First-principles data

Co2Ni2GePb (P4mm)
functional: r²SCAN
remark: doubtful: the run may have ended in a false, metastable or unconverged electronic or spin state
lowest optical phonon at the zone centre (negative if imaginary): -136.2 cm⁻¹

AgIrS2 (R-3m)
functional: r²SCAN
formation energy: -0.40 eV per atom

ordered Ba0.5Sr0.25Ca0.25Se (Cmmm)
functional: PBEsol
bulk modulus: 44 GPa

rock-salt KCl (Fm-3m), on the lattice of TlCl
functional: GW (G0W0 from PBE)
calculated smallest direct gap: 8.110 eV
expt.: unstrained KCl (rocksalt, Fm-3m): band gap 8.6 eV (80 K, direct, Γ15(3/2)-Γ1 interband threshold, optical absorption)

HfZrGe2O8 (I-4)
functional: PBEsol
transverse speed of sound in a polycrystal: 3.623 km/s
elastic Debye temperature: 555.0 K

InAl2NAs2 (P3m1), under biaxial strain of -1.5% in the (0001) plane
functional: PET-OMAD-S (machine-learned potential)
energy relative to the unstrained cell: 4.788 meV/atom
mean in-plane stress, positive in tension: -2.607 GPa

ordered Cs3TeSe0.5S0.5 (P3)
functional: HSE06
lowest optical phonon at the zone centre (negative if imaginary): 39.00 cm⁻¹

VSb2 (I4/mcm)
functional: MS-B86bl
density of states within about 0.2 eV of the Fermi level: 0.692 states/eV per atom

zinc diphosphide (I4_122)
functional: PBEsol
formation energy: -0.18 eV per atom
expt.: ZnP2 (tetragonal, P41212): formation enthalpy -101.7 kJ/mol (298 K)

Sr2LaFeO6 (Fm-3m), in the Ba2LaFeO6 lattice
functional: HSE06
mean distance to the nearest neighbour: 2.130 Å
mean distance from the Sr site to its 12 nearest neighbours: 2.969 Å

Ge4S2Se5Te (P3m1)
functional: r2SCAN+D3(BJ)
density of states within about 0.4 eV of the Fermi level: 0.260 states/eV per atom

ordered YAl0.75Ga0.25O3 (P-1)
functional: PBEsol
longitudinal speed of sound in a polycrystal: 7.863 km/s
transverse speed of sound in a polycrystal: 4.409 km/s
elastic Debye temperature: 670.7 K

Mg2SrS3 (P-3m1)
functional: LDA
electron effective mass: 0.42 electron masses

Al2BPAs2 (P3m1), +0.5% biaxial strain in the (0001) plane
functional: MACE-MPA-0 (machine-learned potential)
energy relative to the unstrained cell: 0.380 meV/atom
mean in-plane stress, positive in tension: 0.629 GPa

ZrIn6 (Fm-3m)
functional: AM05
volume: 24.7 Å³ per atom

Mo5Si (Cmmm)
functional: TPSS
density of states within about 0.4 eV of the Fermi level: 0.789 states/eV per atom

CSi3 (P3m1)
functional: SevenNet-l3i5 (machine-learned potential)
remark: doubtful: it relaxed to a cell whose proportions differ from the given one's by over 8%
lowest optical phonon at the zone centre (negative if imaginary): 14.50 cm⁻¹

HfTiCN (Pmma)
functional: PBEsol
bulk modulus: 258 GPa

NbNi6Al (P-6m2)
functional: vdW-DF-cx
density of states within about 0.2 eV of the Fermi level: 0.433 states/eV per atom

ZrSn2S5Se (P3m1), under biaxial strain of +0.8% in the (0001) plane
functional: SCAN+rVV10
mean in-plane stress, positive in tension: 1.237 GPa

Sr2Li2HfSe5 (C2/m), under biaxial strain of -1.5% in the (001) plane
functional: PET-OMAD-S (machine-learned potential)
volume: 23.3 Å³ per atom

ZrCrN (P4/nmm)
functional: PBEsol
volume: 11.9 Å³ per atom

K2CaMgF6 (Fm-3m)
functional: LDA
formation energy: -3.55 eV per atom

strontium carbonate (Imm2)
functional: PBEsol
volume: 13.5 Å³ per atom
expt.: SrCO3 (Pnma): volume 12.84 Å³/atom (diffraction)

Li2SnBr6 (R-3), at 4 gigapascals
functional: HSE06+D3
density: 4.904 g/cm³
mean distance to the nearest neighbour: 2.591 Å
mean distance from the Li site to its 3 nearest neighbours: 2.611 Å

Ru5Ge (P2/m), ε = +2% along [010], all other strain components zero
functional: r²SCAN
mean distance to the nearest neighbour: 2.619 Å
shortest distance from Ge to its first shell of neighbours: 2.698 Å
longest distance from Ge to its first shell of neighbours: 2.783 Å

pyroxene-type BiGaO3
functional: r2SCAN+D4
calculated band gap: 2.38 eV

ZrTiGe (P-62m)
functional: PBEsol
lowest optical phonon at the zone centre (negative if imaginary): 137.9 cm⁻¹
resistivity from phonons at 300 K (in the basal plane): 82.83 μΩ cm
resistivity from phonons at 300 K (along c): 17.48 μΩ cm
electron-phonon coupling constant λ: 0.194
electrons' mean free path at 300 K: 6.718 nm

HfZrZnN (C2/m)
functional: PET-OMat-S (machine-learned potential)
formation energy: -1.02 eV per atom

InGa5NP4As (R3)
functional: GFN1-xTB (tight binding)
elastic constant C44: 29.91 GPa
highest zone-centre vibration of the computed cell: 376.0 cm⁻¹
energy of mixing from In6NP4As and Ga6NP4As in the R3 structure: -83.94 meV/atom
Poisson's ratio (Hill average): 0.280
Vickers hardness (empirical estimate): 5.478 GPa
longitudinal speed of sound in a polycrystal: 5.206 km/s

Ni2CuAl3 (P-3m1)
functional: HSE06
remark: without LO-TO splitting
highest zone-center phonon: 337 cm⁻¹

ordered Cd0.5Hg0.5TlCl (P-4m2)
functional: r2SCAN+SOC
remark: doubtful
density of states within about 0.4 eV of the Fermi level: 0.081 states/eV per atom